TaSi2C3 (P3m1) (+2% [0001] uniaxial strain) was studied in AM05, where its volume equals 11.8 Å³ per atom.

Within DFT-r2SCAN, KLu2NbO6 (C2/m) is found to have a volume of 13.4 Å³ per atom.

CsIrTe2 (R-3m) (+1.5% [0001] uniaxial strain) was studied in DFT-r2SCAN, where its volume equals 31.3 Å³ per atom.

Within mBEEF, ZnIn2TiO6 (R3) is found to have a volume of 12.1 Å³ per atom.

Zr3Cu2 (I4/mmm) was studied in DFT-PBEsol, where its volume equals 17.9 Å³ per atom.

Within DFT-HSE06, MgRh2PtB (P4/mmm) is found to have a volume of 13.6 Å³ per atom.

Within DFT-PBEsol, MoGa2Al (I4/mmm) is found to have a volume of 14.7 Å³ per atom.

Mg3La (Fm-3m) was studied in DFT-PBEsol, where its volume equals 25.6 Å³ per atom. Experimentally, it has a volume of 26.29 Å³/atom (diffraction).

CuSc3P2Te2 (P-4m2) was studied in PET-OMat-S+D3(BJ) (machine-learned potential) (remark: doubtful: it relaxed to a cell whose proportions differ from the given one's by over 8%), where its volume equals 24.3 Å³ per atom.

TaRhCoCu (F-43m) was studied in DFT-HSE06, where its volume equals 13.2 Å³ per atom.

Within DFT-PBEsol, VPd2Ni (P4/mmm) is found to have a volume of 13.1 Å³ per atom.

LaYSeS (R3m) was studied in MS2, where its volume equals 24.3 Å³ per atom.

CuAl7 (P4/mmm) was studied in r2SCAN+SOC, where its volume equals 15.3 Å³ per atom.

Within optPBE-vdW, Mg3HfZrTiN6 (C2) is found to have a volume of 11.0 Å³ per atom.

L12 Pt3In (Pm-3m) was studied in r2SCAN+SOC, where its volume equals 16.2 Å³ per atom. As measured, it has a volume of 15.86 Å³/atom (diffraction).

Within PBEsol+D3(BJ), rock-salt CdS (Fm-3m) (+1% [111] uniaxial strain) is found to have a volume of 19.0 Å³ per atom. In experiments on unstrained CdS (F-43m), the volume is 24.81 Å³/atom (diffraction).